Calculated properties

Crystal & Space group & Case & Method & Remark & Result & experiment \\
\hline
WMoS$_{4}$ & No. 8 & 2D form, 1-layer slab & PBE+rVV10L & - & electron affinity 4.02 eV & - \\
Ba$_{4}$ZrTiSn$_{2}$O$_{12}$ & No. 139 & - & PBEsol & - & computed band gap 2.12 eV & - \\
Mg$_{3}$Zn$_{3}$TeSe$_{5}$ & No. 157 & - & revPBE & doubtful: it includes the strain energy of another functional's geometry & energy of mixing from MgZnTe2 and MgZnSe2 in the P3m1 structure -9.494 meV/atom & - \\
Sc$_{4}$AlN$_{5}$ & No. 12 & - & r²SCAN & - & hole mass (harmonic mean over directions) 0.403 m_e & - \\
CuAl2-type Ta$_{2}$Ni (101) surface & - & film thickness 7.7 Å & PBE & - & density of states within about 0.2 eV of the Fermi level 1.194 states/eV per atom & - \\
wurtzite GaP & P63mc & (11-20) surface, 3.8 Å film & RPBE+D3 & - & computed smallest direct gap 2.143 eV & GaP (P63mc): band gap 2.19 eV (nanostructure, film, 10 K, photoluminescence excitation) \\
MoSSe & No. 164 & 2D form, 2 ML & LDA+SOC & - & electron affinity 4.87 eV & - \\
HfTaNb$_{2}$N$_{4}$ & No. 156 & - & PBEsol & - & lattice constant a 2.987 Å; lattice constant c 11.01 Å & - \\